When the (11-20) surface of MgS2 (R-3m) (10.0 Å film) is calculated with PET-OMAD-S (machine-learned potential), the surface energy σ is 0.6 J/m^2.
We ran HSE06@PBE on the (11-20) surface of GaAlN2 (P3m1) (7.9 Å film) and found that its ionisation energy is 6.6 eV.
We ran r²SCAN on a (010)-oriented surface of TaNb<sub>2</sub>N<sub>3</sub> (Amm2, No. 38) (5.9 Å film) and found that its surface energy σ is 3.2 J/m^2.
When Na<sub>4</sub>Cu<sub>2</sub>Ti<sub>2</sub>S<sub>7</sub>Cl (Pmm2, No. 25) (middle pair) is calculated with r²SCAN, the average DOS within approximately ±0.4 eV of the Fermi level is 0.411 states/eV per atom.
We ran PBE0@PBE on a (11-20)-oriented surface of ordered AlP<sub>0.5</sub>Sb<sub>0.5</sub> (R3m, No. 160) (8.3 Å film) and found that its ionisation energy is 5.8 eV.
When AuPb<sub>2</sub> (I4/mcm, No. 140) is calculated with TPSS, the average DOS within approximately ±0.4 eV of the Fermi level is 0.389 states/eV per atom.
When a 2D slab of graphite (C) (P6<sub>3</sub>/mmc, No. 194) (3 layers) is calculated with LDA (remark: doubtful), the work function φ is 4.5 eV. Measurements on C (graphene, P63/mmc) find a work function of 4.5 eV (monolayer, UPS).
We ran BLYP on a (10-10)-oriented film of CaLi<sub>2</sub> (about 11 Å thick, with Ba for the outermost Ca) and found that its work function φ is 2.0 eV.
We ran r²SCANh on SrTiO3 (R3m) and found that its calculated band-gap energy is 3.3 eV. Experiment gives SrTiO3 (perovskite) a band gap of 3.2 eV (indirect, approximate).
We ran r²SCAN+D3(BJ) on a (001)-oriented surface of ZnBi (Pbca, No. 61) (8.3 Å film) and found that its conduction band minimum below the vacuum level is 4.0 eV.
We ran LAK on a (11-20)-oriented surface of ordered CsBr<sub>0.5</sub>Cl<sub>0.5</sub> (R-3m, No. 166) (7.5 Å film) and found that its conduction band minimum below the vacuum level is 1.3 eV.
We ran PBE on a (001)-oriented surface of NaCl-type SnSb (12.4 Å film) and found that its work function φ is 4.5 eV.
We ran PBE on the (100) surface of WMo (Cmmm) (9.5 Å film) and found that its average DOS within approximately ±0.2 eV of the Fermi level is 1.040 states/eV per atom.
When a (10-10)-oriented surface of HfZr<sub>2</sub>N<sub>3</sub> (P-3m1, No. 164) (5.5 Å film) is calculated with r²SCAN+rVV10 (remark: doubtful: it includes the strain energy of another functional's geometry), the surface energy σ is 2.9 J/m^2.
We ran r²SCAN on the (11-20) surface of AuCuSn2 (P-6m2) (4.2 Å film) and found that its work function φ is 4.5 eV.
We ran r²SCAN on a neutral V<sub>Th</sub> center (20-fold site) in Th<sub>2</sub>Ni<sub>17</sub> (P6<sub>3</sub>/mmc, No. 194) (38-atom cell) and found that its average outward breathing displacement of the defect's nearest neighbours is -0.023 Å and its maximum displacement of a host atom from its unrelaxed position is 0.058 Å.